Calculated properties

| Crystal | Space group | System | Theory | Remark | Result | experiment |
|---|---|---|---|---|---|---|
| orthorhombic CrWGe2Si2 | Amm2 | (010) surface, 9.1-Å-thick slab | vdW-DF-C09 | doubtful | density of states within about 0.2 eV of the Fermi energy 0.781 states/eV per atom | - |
| orthorhombic Cd3SSeTe | Imm2 | - | PET-OMAD-S (machine-learned potential) | without LO-TO splitting | top zone-centre optical mode 246 1/cm | - |
| orthorhombic VTiO4 | Cmmm | - | WC | - | density of states within about 0.4 eV of the Fermi energy 0.421 states/eV per atom; spin polarization around the Fermi energy 91.67 %; largest local spin magnetic moment μ_spin 0.903 μB | - |
| monoclinic cadmium metavanadate | C2/m | - | DFT-r2SCAN | - | volume per atom 13.6 Å³ per atom | volume = 12.01 Å³/atom (diffraction) |
| orthorhombic NiPtGeSi | Pmc21 | - | DFT-PBE | - | formation energy -0.48 eV atom⁻¹ | - |
| rhombohedral WTiCP | R3m | - | DFT-PBEsol | - | density of states within about 0.2 eV of the Fermi energy 0.523 states/eV per atom; average Fermi velocity 3.915 10⁵ m/s | - |
| MgCd2ZnS4 | P3m1 | (11-20) surface, 6.0 Å film | DFT-PBEsol | - | E_vac − E_VBM 6.09 eV | - |
| rhombohedral potassium metaantimonate | R-3 | (11-20) surface, 5.5-Å-thick slab | DFT-r2SCAN | - | conduction band minimum below the vacuum level 3.47 eV | - |
| trigonal ordered W0.5Mo0.5N | P3m1 | - | DFT-PBEsol | - | density of states within about 0.2 eV of the Fermi energy 0.671 states/eV per atom; average Fermi velocity 3.563 10⁵ m/s | - |
| CuGaPCl | I212121 | - | DFT-PBEsol | doubtful | ε(0) 21.4 | - |
| monoclinic ordered Ta0.5Nb0.5As | Cm | - | PET-OMat-S (machine-learned potential) | - | volume per atom 17.8 Å³ per atom | - |
| monoclinic V2W2S7Se | Pm | - | DFT (LDA) | - | density of states within about 0.4 eV of the Fermi energy 0.454 states/eV per atom | - |
| PdNiGe | P4/nmm | (001) surface, 12.6 Å film | DFT-PBEsol | doubtful: it includes the strain energy of another functional's geometry | E_surf 1.27 J m-2 | - |
| monoclinic Ni4Co | C2/m | - | DFT-PBEsol | - | formation energy 0.00 eV atom⁻¹ | - |
| anti-rutile dititanium nitride | - | - | DFT (LDA) | - | density of states within about 0.2 eV of the Fermi energy 0.499 states/eV per atom | - |
| cubic ZnMgAl4O8 | F-43m | - | r2SCAN+D3(BJ) | - | average electron effective mass 0.37 m₀ | - |
| monoclinic MoFeSi2 | P21 | - | vdW-DF-C09 | - | density of states within about 0.2 eV of the Fermi energy 0.786 states/eV per atom; spin polarization around the Fermi energy 3.48 %; largest local spin magnetic moment μ_spin 0.263 μB | - |
| hexagonal SnMg3 | P63/mmc | - | MACE-MPA-0 (machine-learned potential) | - | formation energy -0.11 eV atom⁻¹ | - |
| rhombohedral CuAl | R-3m | (11-20) surface, 9.6-Å-thick slab | DFT-PBEsol | - | nearest-neighbor distance averaged over all atoms 2.534 Å; film thickness t from the outermost nuclear positions 8.318 Å; shortest interatomic distance 2.434 Å | - |
| trigonal HgMg5Cd6S6Te6 | P31m | - | PET-OMat-S+D3(BJ) (machine-learned potential) | - | formation energy -0.67 eV atom⁻¹ | - |
| trigonal InTl3Cs4I8 | P-3m1 | - | PET-OMAD-S (machine-learned potential) | - | elastic modulus C44 9.49 GPa; largest normal-mode wavenumber at the simulation cell's Brillouin-zone center 70.82 1/cm; excess enthalpy over a mechanical mixture of P-3m1 CsTlI2 and P-3m1 CsInI2 -0.318 meV atom⁻¹; Poisson's ratio (Voigt–Reuss–Hill average) 0.346; isotropic aggregate VP 1.890 km s⁻¹; aggregate shear-wave velocity VS 0.918 km s⁻¹ | - |
| orthorhombic TiZrHf2O8 | C222 | - | PBEsol+U | - | volume per atom 13.4 Å³ per atom | - |
| Na5Cl3I2 | C2/m | (100) surface, 6.1 Å film | DFT-PBE | - | E_surf 0.33 J m-2 | - |
| NiIBr | R3m | sheet, 2 layers | rev-vdW-DF2 | - | nearest-neighbor distance averaged over all atoms 2.615 Å; thickness excluding van der Waals radii 9.217 Å; average spacing between neighboring layers 6.295 Å | - |
| orthorhombic ordered Ta0.5Nb0.5P | Imm2 | (100) surface, 6.6-Å-thick slab | DFT-PBE | - | WF 4.41 eV | - |
| YBa2Cu3O7 | Pmmm | neutral Cu vacancy (site 1 of 2), 26-atom cell, from the pure elements | DFT-PBE | - | formation energy 1.57 eV | - |
| O3-type NaCrS2 | R-3m | (11-20) surface, 5.3 Å film | DFT-r2SCAN | - | largest local spin magnetic moment μ_spin 2.854 μB | - |
| lead sulfide | - | (001)-oriented film, thickness: approx. 12 Å | HSE06@PBE | - | calculated minimum direct band gap 1.709 eV | - |
| monoclinic Sn2ZrSe6 | C2/m | two-dimensional structure, 2-layer | PBE+D3(BJ) | - | cleavage energy Ecl 0.39 J m-2 | - |
| rhombohedral silver tin diselenide | R-3m | - | DFT (LDA) | - | density of states within about 0.4 eV of the Fermi energy 0.238 states/eV per atom | - |
| monoclinic Pt2TiZrSi4 | Pm | - | DFT-PBEsol | doubtful: it includes the strain energy of another functional's geometry | formation energy -0.58 eV atom⁻¹ | - |
| Ag2CuSn | Pmn21 | (100) surface, 9.2 Å film | DFT-PBEsol | - | density of states within about 0.2 eV of the Fermi energy 0.235 states/eV per atom | - |